Simulation summary

| crystal | symmetry | case | functional | remark | result | observed |
|---|---|---|---|---|---|---|
| V3Sn | Pm-3n | on the lattice of Nb3Sn | GGA-PBEsol | - | density of states N(E) averaged over approximately E_F ± 0.2 eV 1.662 states/eV per atom | - |
| tetragonal TaIrNiAl | P4mm | - | GGA-PBEsol | - | density of states N(E) averaged over approximately E_F ± 0.2 eV 0.548 states/eV per atom; average electron speed at the Fermi level 4.924 10⁵ m/s; VRH shear modulus G 112.9 GPa; Young's modulus (Voigt–Reuss–Hill average) 291.5 GPa; elastic tensor component C11 372.2 GPa; elastic tensor component C12 156.5 GPa | - |
| NiSi2 | Fm-3m | at 2 GPa | r²SCAN | - | density of states N(E) averaged over approximately E_F ± 0.2 eV 0.268 states/eV per atom; average electron speed at the Fermi level 6.598 10⁵ m/s; direction-averaged ω_p 5.293 eV; direction-averaged resistivity scaling figure of merit (ρ_0λ) 13.90 10⁻¹⁶ Ω m² | NiSi2 (Fm-3m) at ambient pressure: plasma energy 4.6 eV |
| MAX-phase Ti2CGe | - | external pressure of 9 GPa | vdW-DF-cx | doubtful | density of states N(E) averaged over approximately E_F ± 0.2 eV 0.363 states/eV per atom | - |
| hexagonal NiSe | P63/mmc | lattice fixed to that of NiS | TPSS | - | density of states N(E) averaged over approximately E_F ± 0.2 eV 0.540 states/eV per atom; average electron speed at the Fermi level 4.471 10⁵ m/s; largest on-site spin moment 0.000 μB | - |
| 3R-CaSi2 | R-3m | -1.2% uniaxial strain parallel to [11-20] | GGA-PBEsol | - | density of states N(E) averaged over approximately E_F ± 0.2 eV 0.248 states/eV per atom; average electron speed at the Fermi level 4.101 10⁵ m/s; direction-averaged ω_p 2.458 eV; direction-averaged resistivity scaling figure of merit (ρ_0λ) 39.22 10⁻¹⁶ Ω m²; E_strain 1.131 meV per atom; uniaxial stress (tension positive) -1.441 GPa | - |
| orthorhombic BaSi | Cmcm | - | GGA-PBE | - | density of states N(E) averaged over approximately E_F ± 0.2 eV 0.312 states/eV per atom; direction-averaged ω_p 1.992 eV; direction-averaged resistivity scaling figure of merit (ρ_0λ) 53.05 10⁻¹⁶ Ω m² | - |
| TiNi2Sn | Fm-3m | at 4 GPa | GGA-PBEsol | - | density of states N(E) averaged over approximately E_F ± 0.2 eV 0.635 states/eV per atom; average electron speed at the Fermi level 3.154 10⁵ m/s; VRH shear modulus G 46.60 GPa; Young's modulus (Voigt–Reuss–Hill average) 129.4 GPa; elastic tensor component C11 215.8 GPa; elastic tensor component C12 180.9 GPa | - |